K3VO(CO3)(O2)2 (Cm): theory against experiment

### Volume
| source | value | notes |
|---|---|---|
| r2SCAN | 14.79 Å³/atom | calculated |
| expt. | 15.14 Å³/atom | 296 K, diffraction |